Simulation summary

Formula & Symmetry & Case & measured & Theory & Result \\
\hline
Ga4Se3S & P3m1 & -3.6% biaxial strain in the (0001) plane & - & PBE0@PBE & calculated band-gap energy 2.85 eV \\
ordered GeS₀.₅Se₀.₅ & Pmn2₁ & - & GeS0.5Se0.5 (alloy, Pnma): smallest direct gap 1.38 eV (polarised absorption and photoreflectance) & HSE06@PBE & calculated minimum vertical band gap 1.692 eV \\
Ag₅PS₄I₂ & Amm2 & biaxially strained by +2% in the (001) plane & - & revPBE+D3(BJ) & atomic volume 23.1 Å³/atom \\
In₃Al₃N₅P & P3m1 & biaxially strained by +1.6% in the (0001) plane & - & GGA-PBEsol & DOS within ~0.4 eV of EF 0.125 states/eV per atom; average in-plane stress (tensile positive) 1.768 GPa \\
PdNi₆Cu₂Sn₃ & P3̄m1 & biaxially strained by -3% in the (0001) plane & - & PET-OMat-S (machine-learned potential) & strain energy per atom 24.13 meV/atom; average in-plane stress (tensile positive) -9.689 GPa \\
ordered ScIn₀.₅Ga₀.₅O₃ & Cm & +1.5% strain applied along the [010] axis & - & GGA-PBE & longest In bond length in the first coordination shell 2.306 Å; mean ε_trans 0.045 % \\
LiTiAg₂ & Fm3̄m & - & - & GGA-PBE & DOS within ~0.2 eV of EF 0.990 states/eV per atom; mean Fermi speed 2.967 10⁵ m/s \\
In2SbBr & P-6m2 & - & - & PBE+D3(BJ) & cell length a 4.551 Å; lattice constant c 18.20 Å; volumetric mass density 4.388 g/cm³; mean distance to the closest neighbouring atom 2.929 Å; minimum distance from Sb to its nearest neighbors 2.802 Å; longest Sb bond length in the first coordination shell 2.802 Å \\